We ran DFT (LDA) on monoclinic Br2Cl3F3 (Cm) ([010] axis strained uniaxially by -1.2%) (remark: doubtful: it relaxed to a cell whose proportions differ from the given one's by over 8%) and found that its volume is 18.6 Å³/atom.

When rhombohedral Si2GeSn (R3m) is calculated with GFN1-xTB (tight binding), the volume is 24.6 Å³/atom.

When tetragonal InGa4Sb5 (I-4m2) is calculated with DFT-r2SCAN, the volume is 30.1 Å³/atom.

When trigonal TiTaWCo9 (P3m1) ([0001] axis strained uniaxially by -2.4%) is calculated with DFT-r2SCAN, the volume is 11.2 Å³/atom.

When monoclinic Ta4NbHfC4 (C2/m) is calculated with MS2, the volume is 12.9 Å³/atom.

When monoclinic CdPTe3 (C2/m) ([100] axis strained uniaxially by -0.75%) is calculated with PBE+D3(BJ), the volume is 29.8 Å³/atom.

When CoF2 (P42/mnm) (-1.5% biaxial strain in the (001) plane) is calculated with PET-OMat-S (machine-learned potential), the volume is 11.9 Å³/atom. In the lab, unstrained CoF2 (P42/mnm) shows a volume of 11.68 Å³/atom (diffraction).

We ran DFT-r2SCAN on monoclinic Y2ScBN4 (P2/m) and found that its volume is 12.3 Å³/atom.

When orthorhombic Pb2SnS2Se (Imm2) is calculated with DFT-PBEsol, the volume is 25.8 Å³/atom.

When tetragonal RbKMnF4 (I4mm) (-1.5% (100) biaxial strain) is calculated with DFT-PBE, the volume is 17.7 Å³/atom.

We ran SevenNet-l3i5 (machine-learned potential) on orthorhombic TiMnGa2 (Cmmm) (+1.5% (001) biaxial strain) and found that its volume is 14.6 Å³/atom.

We ran DFT-PBEsol on rhombohedral AlGaO3 (R3c) and found that its volume is 9.1 Å³/atom.

We ran PBE+D3(BJ) on demicheleite-(Cl) (bismuth sulfide chloride) ([010] axis strained uniaxially by +3%) and found that its volume is 25.3 Å³/atom. Measurements on unstrained BiSCl (Pnma) find a volume of 25.79 Å³/atom (diffraction).

When hexagonal hafnium mononitride (P63/mmc) ([0001] axis strained uniaxially by +1.6%) is calculated with PET-MAD-S 1.6 (machine-learned potential), the volume is 11.6 Å³/atom. Experiment gives unstrained HfN (Fm-3m) a volume of 11.53 Å³/atom (diffraction).

We ran PET-MAD-S 1.6 (machine-learned potential) on Zn2Ag3In3 (P-6m2) and found that its volume is 19.2 Å³/atom.

When monoclinic La3Al3N2O6 (Cm) ([010] axis strained uniaxially by -1.5%) is calculated with MACE-MPA-0 (machine-learned potential), the volume is 15.3 Å³/atom.

When Pb5S3Se2 (Imm2) is calculated with MACE-MPA-0 (machine-learned potential), the volume is 28.5 Å³/atom.

When hexagonal GeSiC2 (P-6m2) ([0001] axis strained uniaxially by +1%) is calculated with PET-OMAD-S+D3(BJ) (machine-learned potential), the volume is 14.2 Å³/atom.

We ran DFT (LDA) on tetragonal CoNiCu2 (P4mm) (-3.6% (001) biaxial strain) and found that its volume is 10.2 Å³/atom.

We ran DFT-PBEsol on Ti2TaW3 (P3m1) (+0.8% biaxial strain in the (0001) plane) and found that its volume is 16.1 Å³/atom.

When trigonal Li2BiGaO4 (P-3m1) is calculated with DFT (LDA), the volume is 13.5 Å³/atom.

We ran DFT-r2SCAN on orthorhombic Mo2P3F3 (Cmmm) (at 6 GPa) and found that its volume is 19.2 Å³/atom.

We ran DFT-PBEsol on orthorhombic Sr2ScTaO6 (Pmm2) and found that its volume is 13.2 Å³/atom.

We ran rev-vdW-DF2 on orthorhombic boron nitride (Fmm2) and found that its volume is 8.9 Å³/atom. Experiment gives BN (F-43m) a volume of 5.91 Å³/atom (diffraction).

When orthorhombic Ti2NbCo8Cu (Pmm2) (-2% (001) biaxial strain) is calculated with DFT-r2SCAN, the volume is 11.5 Å³/atom.

We ran DFT-PBE on trigonal Co2Ni2CuPd (P3m1) ([0001] axis strained uniaxially by -1%) and found that its volume is 11.9 Å³/atom.

We ran PET-OMAD-S (machine-learned potential) on hexagonal ruthenium monosilicide (P63/mmc) and found that its volume is 16.5 Å³/atom.

We ran r2SCAN+D3(BJ)+SOC on body-centered cubic potassium metal and found that its volume is 74.0 Å³/atom. Experiment gives K (Im-3m) a volume of 75.62 Å³/atom (diffraction).

We ran DFT-PBEsol on rhombohedral K2SeBr3I3 (R3m) and found that its volume is 35.3 Å³/atom.

We ran PET-OMAD-S (machine-learned potential) on rhombohedral Zr3Si3N8 (R3) and found that its volume is 11.6 Å³/atom.

When trigonal SnSi3C4 (P3m1) (+2% (0001) biaxial strain) is calculated with DFT-PBE, the volume is 12.3 Å³/atom.

We ran DFT-r2SCAN on hcp rhenium (P63/mmc) and found that its volume is 14.7 Å³/atom. When Re (P63/mmc) is measured, the volume is 14.71 Å³/atom (diffraction).